Computed values

Task: estimate the r2SCAN+rVV10 result for L12 AuAg3 (Pm-3m).
Answer: volume 17.0 Å³ per atom

Q: What does r²SCAN give for InTaO4 (C2/m)?
A: The volume is 14.2 Å³ per atom.
As measured, InTaO4 (P2/c) has a volume of 11.98 Å³/atom (diffraction).

Task: estimate the r²SCAN result for Hf2MoTl (P4/mmm).
Answer: volume 20.2 Å³ per atom

Task: estimate the GGA-PBEsol result for LiPt7 (Fm-3m).
Answer: volume 14.6 Å³ per atom
Experiment gives it a volume of 14.41 Å³/atom (diffraction).

Task: estimate the r²SCAN result for hexagonal SnPdLa (P63/mmc).
Answer: volume 25.9 Å³ per atom

Q: What does r2SCAN+rVV10 give for tetragonal CaCs2H4 (I4/mmm)?
A: The volume is 22.7 Å³ per atom.

Q: What does r2SCAN+rVV10 give for Sc5Co4Ag (P4/mmm)?
A: The volume is 16.2 Å³ per atom.

Task: estimate the r²SCAN result for orthorhombic GaPt2 (Pmma).
Answer: volume 14.9 Å³ per atom
In the lab, it shows a volume of 14.74 Å³/atom (diffraction).

Q: What does r²SCAN give for Nb2In (I4/mmm)?
A: The volume is 19.4 Å³ per atom.

Task: estimate the r²SCAN result for triclinic Ru4Zr20Sb8H (P1) (spin polarization neglected).
Answer: volume 21.0 Å³ per atom

Q: What does r²SCAN give for rhombohedral Sb8Te9 (R-3m)?
A: The volume is 33.8 Å³ per atom.
In experiments on it, the volume is 31.85 Å³/atom (293 K, diffraction).

Q: What does r²SCAN give for tetragonal PbFe6Ge (P4/mmm)?
A: The volume is 13.5 Å³ per atom.

Q: What does rev-vdW-DF2 give for rhombohedral InBiSe3 (R3m)?
A: The volume is 27.3 Å³ per atom.

Q: What does r2SCAN0 give for triclinic Zr15CeCa16O48 (P-1)?
A: The volume is 12.8 Å³ per atom.

Q: What does r²SCAN give for trigonal MoAl7Ag8O16 (P-3m1)?
A: The volume is 11.4 Å³ per atom.

Task: estimate the r²SCAN result for Sr2Au3As (Imm2).
Answer: volume 25.1 Å³ per atom

Q: What does r²SCAN give for orthorhombic InTi3O (Cmcm) (spin polarization neglected)?
A: The volume is 14.9 Å³ per atom.

Q: What does HSE06 give for cubic perovskite barium metasilicate?
A: The volume is 10.8 Å³ per atom.

Q: What does r2SCAN+rVV10 give for tetragonal Bi2RhCa (P4/nmm)?
A: The volume is 25.3 Å³ per atom.

Task: estimate the r²SCAN result for La2Co2Te (P63/mmc).
Answer: volume 25.7 Å³ per atom

Task: estimate the r2SCAN+D4 result for 3R-Nb2CS2.
Answer: volume 16.1 Å³ per atom
In the lab, it shows a volume of 15.76 Å³/atom (diffraction).

Task: estimate the r²SCAN result for orthorhombic Al2Mn3B2 (Cmmm) (spin polarization neglected).
Answer: volume 9.8 Å³ per atom

Q: What does HSE06 give for Ruddlesden-Popper Sr3Fe2O6 (I4/mmm)?
A: The volume is 13.8 Å³ per atom.

Q: What does r2SCANh give for pyrochlore V2Lu2O7?
A: The volume is 11.0 Å³ per atom.

Task: estimate the r²SCAN result for hexagonal InPdTb (P-62m).
Answer: volume 21.8 Å³ per atom

Task: estimate the r2SCANh result for rhombohedral ordered Hg0.0625Zn0.9375TiO3 (R3).
Answer: volume 10.3 Å³ per atom

Task: estimate the r2SCAN+rVV10 result for orthorhombic NbRb3Se4 (Pnma).
Answer: volume 34.8 Å³ per atom

Task: estimate the r²SCAN result for hexagonal IrCo (P-6m2).
Answer: volume 12.9 Å³ per atom

Task: estimate the r²SCAN result for Th5Si4 (P41212).
Answer: volume 25.9 Å³ per atom

Q: What does r2SCAN+U give for triclinic Cr8MnCu7O32 (P-1)?
A: The volume is 11.8 Å³ per atom.

Task: estimate the GGA-PBEsol result for triclinic Al2Pd13 (P-1).
Answer: volume 14.4 Å³ per atom

Q: What does r²SCAN give for trigonal GaBiTeO6 (P-31c)?
A: The volume is 12.8 Å³ per atom.